Simulation summary

Compound	Symmetry	System	Functional	Remark	Result	lab value
ZrTiN₂Cl₂	Pmm2	2D slab, 2L	PBE+D3(BJ)	doubtful	ionization potential (IP) 5.72 eV	-
SiGe₃C₄	P4̄3m	-	CHGNet 0.3.0 (machine-learned potential)	-	V/N 11.7 Å3/atom	-
VMoO5	P4/n	sheet, 1 layer	r²SCAN+D3(BJ)	-	ionization potential (IP) 6.29 eV	-
Hf₃ZrS₅Se₃	Cm	-	r²SCAN+D3(BJ)-ATM	-	theoretical widest band gap in the vicinity of the Fermi level 0.898 eV; theoretical electronic gap between occupied and empty levels 0.898 eV	-
CaF2-type nickel disilicide	-	(111) facet, thickness t = 9.3 Å	DFT (PBEsol)	-	surface energy γ 1.22 J m-2	-
BiInAsSb	R3m	-	r2SCAN meta-GGA	doubtful	average vF 9.563 10⁵ m/s	-
Sn₃SSe₅	Cm	2D slab, layer number N = 1	r²SCAN+D3(BJ)	doubtful	effective mass of electrons 0.33 m_0	-
ferroelectric lithium niobate	R3c	lead replacing lithium, 1/8 substitution	SevenNet-0 (machine-learned potential)	-	substitutional energy 2.95 eV	-
Al₂GaB₃N₃P₃	P31m	neutral aluminum-on-boron antisite defect (site 2 of 2), 36 atoms per supercell, pure elements as reference	PBE+D3(BJ)	-	defect formation enthalpy ΔHf -0.44 eV	-
spinel magnesium chromite	-	-	r2SCAN meta-GGA	not the ground state	largest atomic spin magnetic moment 2.897 μB	ordered moment 2.63 μB (for Cr, 4.2 K)
TiV₃Al₂C₂	P3m1	-	DFT (PBEsol)	-	V/N 12.1 Å3/atom	-
IrGe	Pnma	-	r2SCAN meta-GGA	-	lattice parameter along the a axis 5.570 angstrom; lattice parameter b 3.595 angstrom; lattice parameter c 6.268 angstrom; mass density 14.02 g/cm³; mean nearest-neighbour (NN) spacing 2.484 angstrom; separation of the closest pair of atoms 2.484 angstrom	a = 5.6, b = 3.494, c = 6.287 Å (295 K, powder X-ray diffraction, on the paper's own axes)